hexagonal ZrWTa2Se8 (P-6m2) by r²SCAN+D3(BJ) -> electronic DOS in a window of about ±0.4 eV centered on the Fermi energy 0.399 states/eV per atom
orthorhombic PbMnSb2O8 (Cmmm), lattice fixed to that of MnSnSb2O8 by rMS-RPBEl -> electronic DOS in a window of about ±0.4 eV centered on the Fermi energy 0.176 states/eV per atom, spin polarisation near the Fermi level 61.64 %, maximum spin magnetic moment on a single atom 4.221 Bohr magnetons
trigonal GaB5P6 (P3m1), -3% (10-10) biaxial strain by PBEsol -> electronic DOS in a window of about ±0.4 eV centered on the Fermi energy 0.087 states/eV per atom, strain energy per atom 28.64 meV/atom, half-trace of the in-plane stress tensor (compression negative) -12.51 GPa
monoclinic Nb6C5 (C2/m) by r2SCAN -> electronic DOS in a window of about ±0.4 eV centered on the Fermi energy 0.344 states/eV per atom, G_H 169.7 GPa, aggregate Young's modulus Y (VRH) 414.6 GPa, VRH Poisson's ratio 0.222, longitudinal wave speed c_L in a polycrystal 7.886 km s⁻¹, transverse wave speed c_T in a polycrystalline solid 4.717 km s⁻¹
tetragonal BiAg8Ca2Sb (P-4m2) by r2SCAN -> electronic DOS in a window of about ±0.4 eV centered on the Fermi energy 0.335 states/eV per atom
tetragonal Ta4BaO6 (P4/mmm) by PBEsol -> electronic DOS in a window of about ±0.4 eV centered on the Fermi energy 0.208 states/eV per atom, G_H 132.3 GPa, aggregate Young's modulus Y (VRH) 331.0 GPa, C11 505.1 GPa, C12 105.2 GPa, C13 114.1 GPa
hexagonal Co6ZrP4 (P-6m2), +1.2% (10-10) biaxial strain by MS0 -> electronic DOS in a window of about ±0.4 eV centered on the Fermi energy 0.667 states/eV per atom
monoclinic Cu21Ir2Ni (P2/m) by PBEsol -> electronic DOS in a window of about ±0.4 eV centered on the Fermi energy 0.522 states/eV per atom
Au8In2Bi (P-1), +1.6% biaxial strain in the (100) plane, other dimensions held by r2SCAN -> electronic DOS in a window of about ±0.4 eV centered on the Fermi energy 0.314 states/eV per atom
LaSb2 (P4/nmm) by rMS-RPBEl -> electronic DOS in a window of about ±0.4 eV centered on the Fermi energy 0.691 states/eV per atom
tetragonal AuNiPd6 (P4/mmm), NSP calculation by mBEEF -> electronic DOS in a window of about ±0.4 eV centered on the Fermi energy 1.621 states/eV per atom
Fe9Co2Mn (P4/mmm) by TASK -> electronic DOS in a window of about ±0.4 eV centered on the Fermi energy 0.606 states/eV per atom, spin polarisation near the Fermi level -59.97 %, maximum spin magnetic moment on a single atom 3.708 Bohr magnetons
La2Fe17 (R-3m), +2% biaxial strain in the (0001) plane, other dimensions held by r2SCAN -> electronic DOS in a window of about ±0.4 eV centered on the Fermi energy 0.698 states/eV per atom, spin polarisation near the Fermi level -58.87 %, maximum spin magnetic moment on a single atom 2.769 Bohr magnetons
orthorhombic NiTiY (Pnma) by r2SCAN -> electronic DOS in a window of about ±0.4 eV centered on the Fermi energy 0.906 states/eV per atom, G_H 22.98 GPa, aggregate Young's modulus Y (VRH) 63.63 GPa, VRH Poisson's ratio 0.384, longitudinal wave speed c_L in a polycrystal 4.638 km s⁻¹, transverse wave speed c_T in a polycrystalline solid 2.011 km s⁻¹
tetragonal AlPt2Cr (P4/mmm) by LDA -> electronic DOS in a window of about ±0.4 eV centered on the Fermi energy 0.571 states/eV per atom, maximum spin magnetic moment on a single atom 3.163 Bohr magnetons
Sr3Ag2Zn2Sb4 (P-3m1) by BLYP -> electronic DOS in a window of about ±0.4 eV centered on the Fermi energy 0.075 states/eV per atom
tetragonal Ga3Np (P4/mmm) by optB86b-vdW (remark: not the ground state) -> electronic DOS in a window of about ±0.4 eV centered on the Fermi energy 1.657 states/eV per atom, maximum spin magnetic moment on a single atom 3.467 Bohr magnetons; vs expt.: Ga3Np (Pm-3m): ordered moment = 1.56 μB (polycrystal, for Np, 237Np Mössbauer hyperfine field)
orthorhombic W2Nb4Si3Ge (Immm) by r2SCAN -> electronic DOS in a window of about ±0.4 eV centered on the Fermi energy 0.552 states/eV per atom, energy relative to the Amm2 ordering -0.763 meV/atom
monoclinic SnReTeS2Se (Cm) by r²SCAN+rVV10 -> electronic DOS in a window of about ±0.4 eV centered on the Fermi energy 0.370 states/eV per atom
tetragonal AgGdMg2 (I4/mmm) by PBEsol+U -> electronic DOS in a window of about ±0.4 eV centered on the Fermi energy 0.486 states/eV per atom, maximum spin magnetic moment on a single atom 7.058 Bohr magnetons
hexagonal MoHfSeTe3 (P-6m2) by r²SCAN+rVV10 -> electronic DOS in a window of about ±0.4 eV centered on the Fermi energy 0.314 states/eV per atom
cubic AgNi4Se8 (F-43m) by MS0 -> electronic DOS in a window of about ±0.4 eV centered on the Fermi energy 0.517 states/eV per atom
monoclinic Mn4P3 (C2/m), pressure: 6 GPa by PBEsol (remark: doubtful: the cells may be in different spin or electronic states, so their differences needn't come from the stated change) -> electronic DOS in a window of about ±0.4 eV centered on the Fermi energy 0.868 states/eV per atom, spin polarisation near the Fermi level 9.55 %, maximum spin magnetic moment on a single atom 1.761 Bohr magnetons
Sn (Cmcm), -1.5% biaxial strain in the (001) plane by PBEsol -> electronic DOS in a window of about ±0.4 eV centered on the Fermi energy 0.095 states/eV per atom, strain energy per atom 4.252 meV/atom, half-trace of the in-plane stress tensor (compression negative) -1.229 GPa